First-principles data

Compound	Symmetry	System	Method	Remark	Result	experiment
Ti4GaCuZn6	P2/m	1 + 1 superlattice	PET-OMat-S (machine-learned potential)	-	G_VRH 63.87 GPa; aggregate Young's modulus Y (VRH) 158.6 GPa; Poisson's ratio from the Hill-averaged bulk and shear moduli 0.241; isotropic aggregate VP 5.338 km/s; transverse sound velocity vt of the polycrystalline aggregate 3.116 km/s; Debye temperature from elastic constants 416.4 K	-
Au1 Cu1 Ni1 Sr1	Pc	superlattice, 2/2 stacking	vdW-DF	doubtful: it includes the strain energy of another functional's geometry	E_f -0.24 eV/atom	-
Al2 B2 N3 Sb1	R3m	-	rev-vdW-DF2	-	calculated VBM–CBM gap 0.00 eV	-
Au2 Ga1	I4/mmm	-	TM	-	V/N 16.6 Å³ per atom	Au2 Ga1 (Cmc21): volume = 16.81 Å³/atom (diffraction)
Ga1 Hf4 Sn1	P4/mcc	superlattice, 1/1 stacking	LAK	-	R(589 nm) 40.29 %; index of refraction at 589 nm 3.102; imaginary refractive index (589 nm) 1.988; imaginary refractive index (193 nm) 2.245	-
orthorhombic ruthenium diboride	-	-	PBEsol	-	DOS near EF (about ±0.4 eV) 0.255 states/eV per atom	-
Sr2Sb2O4BrCl	P-1	2 + 2 superlattice	MACE-MPA-0 (machine-learned potential)	-	V/N 22.3 Å³ per atom	-
yttrium indium oxide	P63/mmc	-	r²SCAN	doubtful	hole effective mass (harmonic mean over directions) 1.926 mₑ	-
Al2 In1 Sb4 Sc1	P3m1	superlattice, 2/2 stacking	PBEsol	-	DOS near EF (about ±0.4 eV) 0.365 states/eV per atom	-
Nb1 Pd1 Ta1	P4/nbm	superlattice, 2/2 stacking	r²SCAN	-	calculated VBM–CBM gap 0.00 eV	-
Hf2 Mg1	R-3m	-	HSE06	-	DOS near EF (about ±0.4 eV) 0.415 states/eV per atom	-
CrB-type YGe	Cmcm	-	PBEsol	-	DOS near EF (about ±0.4 eV) 0.508 states/eV per atom	-
rhombohedral barium titanate	-	-	HSE06	-	lattice parameter a 5.662 Å; c lattice constant 6.978 Å; mass per unit volume 5.995 g/cm^3; mean nearest-neighbour (NN) spacing 2.043 Å; mean Ti–neighbor distance (6 nearest neighbors) 2.012 Å	a = 5.655, c = 6.955 Å (diffraction); BaTiO3 (perovskite, P4mm): density = 6.02 g/cm³
MoMnFeGa	F-43m	-	r²SCAN	-	R(589 nm) 65.58 %; index of refraction at 589 nm 5.987; imaginary refractive index (589 nm) 4.557; index of refraction at 193 nm 1.287; imaginary refractive index (193 nm) 1.964	-
Hf1 Sc2 Tl1	P4/mmm	-	LDA	doubtful: it includes the strain energy of another functional's geometry	E_f -0.17 eV/atom	-
Fe6 Mo1 W1	C2/m	superlattice, 2/2 stacking	PET-OMat-S (machine-learned potential)	-	incompressibility 184 GPa	-